CaCu$_{2}$Si$_{2}$ (No. 139); r²SCAN; theoretical E$_{g}$: 0.0 eV
AlCs$_{2}$GaS$_{4}$ (No. 5), +2.4% biaxial strain in the (001) plane; r²SCAN; theoretical E$_{g}$: 3.7 eV
Ga4Al2P3As3 (P3m1), -1% uniaxial strain along [11-20]; HSE06@PBE; theoretical E$_{g}$: 1.6 eV
AgIInP (No. 160), on the lattice of NaInPI; optB88-vdW; theoretical E$_{g}$: 0.0 eV
silver sulphide (No. 96); LDA; theoretical E$_{g}$: 0.0 eV; vs lab value: Ag2S (α, monoclinic): band gap = 1.0 eV (298 K, approximate value)
GaInTe$_{2}$ (No. 187); LDA; theoretical E$_{g}$: 0.2 eV
Co$_{3}$F$_{8}$Zn (No. 10); r²SCAN; theoretical E$_{g}$: 1.8 eV
As$_{2}$Ca$_{2}$OSr$_{2}$ (No. 35), +2% biaxial strain in the (100) plane, other dimensions held; rev-vdW-DF2; theoretical E$_{g}$: 1.2 eV
β-silicon nitride; HSE06; theoretical E$_{g}$: 5.8 eV; vs lab value: Si3N4 (c (cubic), Fd-3m): band gap = 4.8 eV
Cd$_{5}$Te$_{6}$Zn (No. 12); revTPSS; theoretical E$_{g}$: 0.0 eV
As$_{2}$Cd$_{2}$Sr (No. 164), on the lattice of SrCu2As2; PBEsol+D3(BJ); theoretical E$_{g}$: 0.2 eV
As$_{2}$BIn$_{2}$Sb (No. 44), -1.5% biaxial strain in the (001) plane; RPBE; theoretical E$_{g}$: 0.2 eV
Fe3Ni3AlSb (Amm2), +0.75% biaxial strain in the (001) plane; AM05; theoretical E$_{g}$: 0.0 eV
GeBiSbTe₄, isolated sheet; LAK; theoretical E$_{g}$: 1.0 eV
CoCu$_{4}$NiSn$_{2}$ (No. 38), +2.4% uniaxial strain along [001]; PBE; theoretical E$_{g}$: 0.0 eV
GeN$_{8}$Si$_{5}$ (No. 6), +2.4% biaxial strain in the (010) plane; HSE06@PBE; theoretical E$_{g}$: 5.3 eV
CuPt-ordered GaInP$_{2}$, +1.5% biaxial strain in the (0001) plane; HSE06@PBE; theoretical E$_{g}$: 1.1 eV; vs lab value: unstrained Ga0.5In0.5P (CuPt-ordered, R3m): band gap = 1.85 eV (298 K, ordered alloy, smallest gap observed)
AsIn$_{2}$P (No. 115); HSE06@PBE; theoretical E$_{g}$: 0.9 eV
titanium orthosilicate (No. 65), -1.5% uniaxial strain along [100]; rSCAN; theoretical E$_{g}$: 1.5 eV
wurtzite gallium phosphide; GW (G0W0 from PBE); theoretical E$_{g}$: 2.1 eV; vs lab value: GaP (P63mc): band gap = 2.19 eV (nanostructure, film, 10 K, photoluminescence excitation)
Ca2ZnN2 (I4/mmm), +2.4% uniaxial strain along [110], other dimensions held; PBEsol; theoretical E$_{g}$: 0.8 eV; vs lab value: unstrained Ca2ZnN2 (crystalline Ca2ZnN2, I4/mmm): band gap = 1.6 eV (powder)
AgBiP$_{2}$Se$_{6}$, 2D form; HSE06+D3(BJ); theoretical E$_{g}$: 2.3 eV
ScAlO3 (Imma); PBEsol; theoretical E$_{g}$: 3.5 eV
ClPZr (No. 156), +1.6% biaxial strain in the (0001) plane, other dimensions held; LDA (VWN); theoretical E$_{g}$: 1.7 eV
tungsten sulfoselenide, 2D form; LAK; theoretical E$_{g}$: 1.8 eV
AgAl$_{3}$Li$_{2}$O$_{6}$ (No. 12), -1.6% biaxial strain in the (001) plane; PBE; theoretical E$_{g}$: 2.4 eV
MoReSe$_{4}$ (No. 11); PBE+D3(BJ); theoretical E$_{g}$: 0.0 eV
InGa2P3 (Imm2), at 2 GPa; HSE06@PBE; theoretical E$_{g}$: 2.1 eV
GeSnTe$_{2}$ (No. 8), -0.5% biaxial strain in the (100) plane; PBEsol; theoretical E$_{g}$: 0.2 eV
Mo$_{2}$O$_{12}$TeW (No. 75), -1.5% biaxial strain in the (100) plane; B3LYP; theoretical E$_{g}$: 2.3 eV
InAlN2 (Pmn21); HSE06@PBE; theoretical E$_{g}$: 2.2 eV; vs lab value: Al0.5In0.5N (alloy, wurtzite, P63mc): optical gap = 2.56 eV (film, sputtered on sapphire, degenerate n-type 10^20-10^21 cm-3, Burstein-Moss shifted)
LiNaO$_{6}$Ta$_{2}$ (No. 146); PBEsol; theoretical E$_{g}$: 3.3 eV